With optB88-vdW, we obtain for As at the S position in a sheet of PtSSe (25% As) a density of states within about 0.4 eV of the Fermi level of 0.428 states/eV per atom.

Calculations on the (010) surface plane of Ge<sub>2</sub>Si<sub>3</sub>Sn (space group Imm2) (8.1 Å film, hydrogen-capped) with HSE06@PBE yield a calculated smallest direct gap of 1.526 eV.

Experimentally, GeHfO4 (I41/a) has a volume of 10.34 Å³/atom (diffraction). With CHGNet 0.3.0+D3(BJ) (machine-learned potential), we obtain for GeHfO<sub>4</sub> (space group Cmmm) a volume of 11.1 Å³ per atom.

Calculations on neutral Se on the Bi site in Bi<sub>2</sub>O<sub>2</sub>Se (space group I4/mmm) (25-atom cell, from the pure elements) with SevenNet-0 (machine-learned potential) yield a formation energy of 2.69 eV.

In experiments on Nd2CuO4 (I4/mmm), a = 3.949, c = 12.187 Å (293 K, diffraction) and the density is 7.3 g/cm³ (tetragonal). Calculations on T′-Nd2CuO4 (space group I4/mmm) with GGA-PBE yield a lattice constant a of 3.949 Å, a lattice constant c of 12.00 Å, a density of 7.385 g/cm³, a mean distance to the nearest neighbour of 2.176 Å and a shortest distance between two atoms of 1.975 Å.

With GGA-PBEsol, we obtain for Bi at the Te position (next to 1 Cd and 3 Mg) in Cd<sub>3</sub>MgTe<sub>5</sub>Zn (space group Cm) (1 in 15) a substitution energy of 2.40 eV.

Calculations on Sc3GaO6 (space group R3) with HSE yield a calculated band gap of 6.21 eV.

Calculations on a (001) film of RhGe (about 10 Å thick, with Sb for the outermost Ge) with PBEsol+SOC yield a work function of 4.66 eV.

With r²SCAN, we obtain for the (110) surface of zinc-blende CuCl (space group F-43m) (5.6 Å film) a surface energy of 0.03 J/m².

With rev-vdW-DF2, we obtain for a two-dimensional structure of MoReS<sub>4</sub> (space group Cc) (1 layer) a work function of 4.66 eV.

With GGA-PBEsol, we obtain for a (11-20) film of InN (about 7 Å thick, with Sc for the outermost In) an ionization potential of 3.78 eV.

With GGA-PBE, we obtain for the (100) surface plane of GePbSSe (space group Pmn2<sub>1</sub>) (10.2 Å film) an electron affinity of 3.93 eV.

Calculations on the (010) surface plane of GeN<sub>2</sub>Zn (space group P2<sub>1</sub>/c) (9.6 Å film) with PET-OMAD-S+D3(BJ) (machine-learned potential) yield a surface energy of 1.73 J/m².

With r2SCAN+rVV10, we obtain for a neutral O vacancy (site 1 of 2) in O<sub>2</sub>Si (space group P2<sub>1</sub>3) (24-atom cell, Si-rich) (remark: doubtful: it includes the strain energy of another functional's geometry) a formation energy of 1.17 eV.

With SevenNet-l3i5 (machine-learned potential), we obtain for the (11-20) surface plane of FePd (space group R-3m) (8.0 Å film) a surface energy of 1.47 J/m².

With GGA-PBEsol, we obtain for CsF<sub>4</sub>Sc (space group I-4m2) a calculated smallest direct gap of 6.595 eV.